Computed values

At the DFT (LDA) level, rhombohedral CaFeBi2O6 (space group No. 146) shows a formation energy of -1.85 eV/atom.
According to DFT-PBEsol, orthorhombic LaCoPb2 (space group No. 63) has a formation energy of -0.23 eV/atom.
According to DFT-HSE06, tetragonal CaPb2Se3 (space group No. 139) has a formation energy of -1.14 eV/atom.
According to RPA@r2SCAN, tetragonal CuInSb (space group No. 107) has a formation energy of 0.15 eV/atom.
At the rSCAN level, tetragonal MgSnBi2 (space group No. 123) (remark: doubtful: it includes the strain energy of another functional's geometry) shows a formation energy of 0.08 eV/atom.
According to DFT (LDA), CdIn2S4 (space group R3m) has a formation energy of -0.63 eV/atom.
At the DFT-r2SCAN level, FeCo2Si (space group P4/mmm) shows a formation energy of -0.39 eV/atom. In the lab, FeCo2Si (Fm-3m) shows a formation enthalpy of -154 kJ/mol (powder, 298 K, high-temperature direct synthesis calorimetry).
According to DFT-PBEsol, trigonal In5GaP3Sb3 (space group No. 156) has a formation energy of -0.10 eV/atom.
According to DFT-r2SCAN, trigonal TaWV2S8 (space group No. 156) (remark: doubtful: it includes the strain energy of another functional's geometry) has a formation energy of -1.05 eV/atom.
According to DFT-HSE06, hexagonal CaPdP (space group No. 194) (remark: doubtful: it includes the strain energy of another functional's geometry) has a formation energy of -1.11 eV/atom.
According to r2SCAN+D3(BJ), C8H6N2O2S4 (space group P-1) has a formation energy of -0.20 eV/atom.
At the DFT-PBEsol level, hexagonal Sc2BiSb (space group No. 187) shows a formation energy of -0.85 eV/atom.
According to DFT-PBEsol, triclinic MgSiAsP (space group No. 1) (P1 configuration, 58% heteroatomic pairs) has a formation energy of -0.35 eV/atom.
According to r2SCAN+D3(BJ), monoclinic Ge5S4Se6 (space group No. 12) has a formation energy of -0.24 eV/atom.
At the r2SCAN+D3(BJ) level, AgNCO (space group P-1) shows a formation energy of 0.36 eV/atom.
According to DFT (LDA), B3AlN2As2 (space group Pm) (remark: doubtful: it includes the strain energy of another functional's geometry) has a formation energy of -0.50 eV/atom.
At the DFT-HSE06 level, monoclinic BaSrCa2Zn4Ge4 (space group No. 12) (remark: doubtful: it includes the strain energy of another functional's geometry) shows a formation energy of -0.55 eV/atom.
According to PET-MAD-S 1.6 (machine-learned potential), tetragonal Cs2TeAt6 (space group No. 139) has a formation energy of -1.01 eV/atom.
At the DFT-HSE06 level, Ti2Mo2C3 (space group R-3m) (remark: doubtful: it includes the strain energy of another functional's geometry) shows a formation energy of -0.37 eV/atom.
According to DFT (LDA), orthorhombic Sr4Hg3Ga (space group No. 25) has a formation energy of -0.54 eV/atom.
According to DFT-PBEsol, tetragonal Ba5Bi2OSe (space group No. 123) has a formation energy of -1.59 eV/atom.
According to DFT-r2SCAN, BeCu2TiTe4 (space group I-4) has a formation energy of -0.36 eV/atom.
According to DFT-PBEsol, orthorhombic Hf3Sn (space group No. 63) has a formation energy of -0.29 eV/atom.
At the MACE-MPA-0 (machine-learned potential) level, Mg5NiIn (space group P4/mmm) shows a formation energy of -0.08 eV/atom.